HgSb₂S₂Cl₂ [C2/m, No. 12] by PET-OMat-S (machine-learned potential) (remark: doubtful: it relaxed to a cell whose proportions differ from the given one's by over 8%) => atomic volume 31.0 A^3/atom
MgCu₂GeSe₄ [I4̄2m, No. 121] by HSE06 => atomic volume 22.8 A^3/atom
yttrium palladium phosphide YPd₃P [I4mm, No. 107] by HSE06 => atomic volume 17.2 A^3/atom
In₃PAsSb [Cm, No. 8] by r2SCAN => atomic volume 29.7 A^3/atom
ordered In₀.₅Al₀.₅P₀.₅Sb₀.₅ [Pmm2, No. 25] by PBEsol+D3 => atomic volume 26.4 A^3/atom
ordered Sn₁.₅GeSi₀.₅N₄ [R3m, No. 160] by optPBE-vdW => atomic volume 11.7 A^3/atom
InAlNSb [P2221] by HSE06 (remark: doubtful: it relaxed to a cell whose proportions differ from the given one's by over 8%) => atomic volume 20.6 A^3/atom
intermetallic Pt₂Ag [P3̄m1, No. 164] by LDA => atomic volume 15.1 A^3/atom
YRb₂SbTe₄ [P2/m, No. 10] by PBEsol => atomic volume 36.2 A^3/atom
AlBN₂ [P4̄m2, No. 115] by BLYP => atomic volume 8.4 A^3/atom
YInGaAlN4 [Pm] by PBEsol => atomic volume 13.4 A^3/atom
HfZrGe [P4/nmm] by HSE06 => atomic volume 19.9 A^3/atom
calcium lead hafnium oxide CaPbHf₂O₆ [Imm2, No. 44] by BEEF-vdW => atomic volume 13.7 A^3/atom
Mg3Zn3S4Se2 [P3m1] by r2SCAN => atomic volume 22.2 A^3/atom
ordered InAs₀.₄Sb₀.₆ [R3̄m, No. 166] by MACE-MPA-0 (machine-learned potential) => atomic volume 26.5 A^3/atom
Zr3Se2 [I4/mmm] by HSE06+D3(BJ) => atomic volume 20.0 A^3/atom
intermetallic Ti₂RuZn [P4/mmm, No. 123] by rev-vdW-DF2 => atomic volume 14.8 A^3/atom
calcium indate [Fd3̄m, No. 227], (001) plane strained biaxially by -2.4% by PBEsol => atomic volume 14.0 A^3/atom
delafossite YCuO2 [R-3m] by PBEsol => atomic volume 15.1 A^3/atom
intermetallic La₃Pb₂Ga [P3̄m1, No. 164] by PBEsol => atomic volume 29.5 A^3/atom
alpha-SnS [Pnma], -1% biaxial strain in the (100) plane by r2SCAN => atomic volume 25.3 A^3/atom [experiment: unstrained SnS (Pnma): volume = 24.19 Å³/atom (diffraction)]
Bi₂S₂Te [C2/m, No. 12], uniaxial [100] strain of +0.75% by rev-vdW-DF2 => atomic volume 29.4 A^3/atom
lanthanum scandium indium nitride LaSc₂In₂N₅ [Imm2, No. 44] by r2SCAN => atomic volume 13.3 A^3/atom
ordered Hf₀.₅ZrTi₀.₅N [Pm, No. 6] by r2SCAN => atomic volume 15.0 A^3/atom
intermetallic LaIr [C2/m, No. 12] by HSE12 => atomic volume 30.8 A^3/atom
Y₄C₂SbP [P6̄m2, No. 187] by PBEsol => atomic volume 20.3 A^3/atom
Zn₄AsPN₆ [Cm, No. 8] by HSE06 => atomic volume 11.0 A^3/atom
intermetallic Y₂In [P6₃/mmc, No. 194], uniaxial [11̄00] strain of -1.2% by PET-OMat-S (machine-learned potential) => atomic volume 28.3 A^3/atom [experiment: unstrained Y2In (P63/mmc): volume = 28.26 Å³/atom (diffraction)]
PtSiS [Pca2₁, No. 29], under an applied pressure of 5 GPa by SevenNet-0+D3(BJ) (machine-learned potential) => atomic volume 15.6 A^3/atom
CrSi2 [P6422] by PET-OMat-S (machine-learned potential) => atomic volume 11.9 A^3/atom [experiment: volume = 12.02 Å³/atom (diffraction)]
MnPt [Pmma] by PBEsol => atomic volume 13.8 A^3/atom [experiment: MnPt (P4/mmm): volume = 13.79 Å³/atom (diffraction)]
intermetallic Ti₃Mo₂Pt [P4/mmm, No. 123] by PBEsol => atomic volume 15.3 A^3/atom